## MgB4 (magnesium tetraboride) (space group Pnma)
LDA results
volume: 8.6 Å3/atom
measured: volume = 9.04 Å³/atom (diffraction)

## NdIr3B2 (space group P6/mmm)
r²SCAN results
volume: 13.7 Å3/atom

## Al2Te2Se (space group Imm2)
r²SCAN+rVV10 results
volume: 29.9 Å3/atom

## half-Heusler niobium iron antimonide
r²SCAN+rVV10 results
volume: 17.2 Å3/atom

## PbCuAsO4 (space group P-1)
HSE06+D3 results
volume: 14.8 Å3/atom

## Sc11Os4 (space group Fm-3m)
r²SCAN results
volume: 19.8 Å3/atom
measured: volume = 19.80 Å³/atom (diffraction)

## YZr2Sn (space group Fm-3m)
r²SCAN results
volume: 23.5 Å3/atom

## Fe3Zn10 (space group Fmm2)
r²SCAN results
volume: 13.6 Å3/atom

## LiPrAsH (space group P4/nmm)
r²SCAN results
volume: 17.2 Å3/atom

## KCdSb (space group P4/nmm)
r²SCAN results
volume: 32.2 Å3/atom

## SrLaTa2O3N3 (space group P1)
r²SCAN results
volume: 13.2 Å3/atom

## Hf3SnO8 (space group P-1)
r²SCAN results
volume: 11.7 Å3/atom

## ThCo2Ni3 (space group Cmmm)
r²SCAN results
volume: 13.9 Å3/atom

## La3NiSi3 (space group Imm2)
r²SCAN results
volume: 23.6 Å3/atom

## NaCu3As2 (space group C2/m)
r²SCAN+rVV10 results
volume: 16.4 Å3/atom

## HfTa2AlC2 (space group P6_3/mmc)
r²SCAN results
volume: 13.7 Å3/atom

## CuZn3InS5 (space group P1)
r²SCAN results
volume: 20.2 Å3/atom

## Mg2Si2As3P (space group C2)
r²SCANh results
volume: 22.6 Å3/atom

## LaRhPdGe2 (space group P4/nmm)
r²SCAN results
volume: 19.0 Å3/atom

## Sc7Ru2Te2 (space group Imm2)
PBEsol results
volume: 21.1 Å3/atom

## La4Ti3O12 (space group R-3)
HSE06 results
volume: 12.2 Å3/atom
measured: volume = 12.33 Å³/atom (diffraction)

## MgCdO2 (space group R-3m)
HSEsol results
volume: 10.9 Å3/atom

## Pt3Ag2 (space group R-3m)
r²SCAN+rVV10 results
volume: 15.6 Å3/atom

## Bi2Ge2S5 (space group P-3m1)
rev-vdW-DF2 results
volume: 23.4 Å3/atom